Ga₄Ni₄La₃ [I-43m, No. 217] | r2SCAN | energy given off on taking up N2: 4.52 eV per molecule | mass that the first step takes up as N2: 1.1 %
B20 CrSi | PBEsol | magnetic moment: 0.00 μB/atom
Ba3Bi2O6 [I4/mmm] | G0W0 from HSE06 with spin-orbit coupling | inversion energy by G0W0 (negative if inverted): 1.98 eV | margin of the class by G0W0: 1.98 eV
antifluorite Mg₂Ge | r2SCAN | shear modulus: 50 GPa | Young's modulus: 115 GPa [experiment: shear modulus = 46.9 GPa (single crystal, isotropic average of measured single-crystal elastic constants)]
CuNaO₂ [C2/m, No. 12] | r2SCAN | volume: 11.4 Å³/atom [experiment: volume = 11.44 Å³/atom (diffraction)]
Li4ZnN2 [Immm] | r2SCAN | volume: 13.0 Å³/atom
rock-salt SnTe [Fm-3m], (110) surface | r2SCAN+rVV10 | surface energy: 0.41 J/m2
FeBe3 [Pm-3m], (110) surface | r2SCAN | work function: 4.63 eV
Zr8N5 [P-4m2] | r2SCAN | bulk modulus: 193 GPa
BaTi2O5 [Pnma] | HSE06 | computed band gap: 4.54 eV [experiment: BaTi2O5 (C2): optical gap = 3.4 eV (roughly, at an unstated temperature, from the optical absorption edge, on a single crystal)]
Pd₁₆S₇ [I-43m, No. 217] | r2SCAN | formation energy: -0.32 eV/atom [experiment: formation enthalpy = -579 kJ/mol, or -0.261 eV per atom (give or take 0.016, at 298 K, by high-temperature mixing calorimetry)]
orthorhombic NiYO₃, double counting: following, bands: r2scan, kelvin: 600 | r2SCAN+DMFT at 600 K | magnetic ions' share of the states at the poorer edge of the gap by DMFT, taken as 0 if there is no gap or a wide band sets it: 9 %
VFeTe₃ [P2₁/m, No. 11] | r2SCAN+rVV10, by a search for non-collinear orders | net moment with spins free to turn: 0.00 μB per formula unit
Fe₅P₄O₁₆ [P-1, No. 2], double counting: following, bands: pbesol, kelvin: 600 | PBEsol+DMFT at 600 K, paramagnetic (remark: probably too wide) | gap of the paramagnet by DMFT: 4.6 eV
Al₂SrSe₄ [Cccm, No. 66] | the RPA on formation and cohesion (on r2SCAN's orbitals) | cohesive energy by the RPA: 4.02 eV per atom | formation energy by the RPA: -1.53 eV per atom
Sn₂GaFe₃ [P6/mmm, No. 191] | r2SCAN | bulk modulus: 107 GPa
CoFe₂B₂ [P4/mbm, No. 127] | r2SCAN | magnetisation μ0M in r2SCAN: 1.67 T
Zn₅TeSe₄ [I-4m2, No. 119] | r2SCAN | shear modulus: 29 GPa | Young's modulus: 75 GPa
TaCeSr₂O₆ [C2/m, No. 12] | r2SCAN+U | bulk modulus: 137 GPa
ZnCo₂Si [P4/mmm, No. 123] | PBEsol+DMFT at 600 K with a fixed double counting | magnetic ions' share of the states at the poorer edge of the gap by DMFT, taken as 0 if there is no gap or a wide band sets it: 0.00 %
Sc₂SiSe [I4₁/amd, No. 141] | r2SCAN+rVV10 | density: 4.02 g/cm³ | energy above competing phases: 55 meV/atom | cohesive energy: 5.33 eV/atom | states at Fermi level: 0.16 per eV per atom
InErO₃ [P6₃cm, No. 185] | HSE06 (remark: 4f moments left out) | magnetic moment: 0.00 μB/atom
orthorhombic SiS₂, (010) facet | r2SCAN | surface energy: 0.03 J/m2
Bi₂LuO₄Br [P4/mmm, No. 123] | r2SCAN | formation energy: -2.15 eV/atom
ZnZr₂N [P6₃/mmc, No. 194] | r2SCAN | shear modulus: 80 GPa | Young's modulus: 201 GPa
Li₃K₃P₂ [R-3m, No. 166] | r2SCAN | density: 1.56 g/cm³ | energy above competing phases: 33 meV/atom | cohesive energy: 2.31 eV/atom
rock-salt CaS [Fm-3m] | r2SCAN | density: 2.60 g/cm³ | cohesive energy: 4.98 eV/atom [experiment: density = 2.58 g/cm³ (oldhamite, 298 K), cohesive energy = 228 kcal/mol, or 4.94 eV per atom (298 K)]
mazorite (Ba₃P₂O₈) | the RPA on formation and cohesion (on r2SCAN's orbitals) | cohesive energy by the RPA: 5.60 eV per atom | formation energy by the RPA: -3.16 eV per atom [experiment: formation enthalpy = -992 kcal/mol (298 K)]
Ruddlesden-Popper Fe₂Sr₃O₆ | r2SCAN | bulk modulus: 120 GPa
Pb₂TiZr₃N₂ [P3m1, No. 156] | PBEsol+DMFT at 600 K with a fixed double counting, paramagnetic | paramagnet's gap by DMFT: 0.0 eV | mass enhancement by DMFT: 1.10 | electronic heat capacity coefficient γ by DMFT, per formula unit: 10.3 mJ/(mol K²) | largest instantaneous local moment along one axis by DMFT: 1.58 μB | paramagnet's largest lasting local moment along one axis by DMFT: 0.22 μB
Ba4Zn [I4/mmm] | r2SCAN | volume: 52.5 Å³/atom
Cd₉Ag₂Ca [I4₁/amd, No. 141], (210) facet | r2SCAN | work function: 3.94 eV